Simulation summary

B3LYP gives ordered Si0.5Ge0.5 [Pmm2] (+1.5% biaxial strain in the (001) plane) a computed smallest direct gap of 1.633 eV.

GLLB-SC gives SnSSe [Cc] (+0.8% uniaxial strain along [010]) a computed smallest direct gap of 2.943 eV.

HSE06@PBE gives ordered Cd0.5Hg0.5S [R3m] (+1.2% biaxial strain in the (0001) plane) a computed smallest direct gap of 0.981 eV.

HSE06@PBE gives Ga2Al2P3As [Pm] (+3.6% biaxial strain in the (100) plane) a computed smallest direct gap of 1.607 eV.

HSE06@PBE gives KLiTa2O6 [R3] (+1% uniaxial strain along [0001]) a computed smallest direct gap of 4.662 eV.

HSE06@PBE predicts that ordered Sn0.1Si0.4Ge0.5 [Cm] (-3% uniaxial strain along [001], other dimensions held) has a computed smallest direct gap of 1.119 eV.

PBEsol predicts that indium monobromide (InBr) [Pm-3m] has a computed smallest direct gap of 0.588 eV. In experiments on InBr (Cmcm), the smallest direct gap is 2.33 eV (2 K, polarised reflection).

PBE+D3 predicts that aluminium oxide (Al2O3) [R-3] (+3% shear strain between [1-100] and [0001]) has a computed smallest direct gap of 5.796 eV. Measurements on unstrained Al2O3 (sapphire, R-3c) find a band gap of 9.0 eV.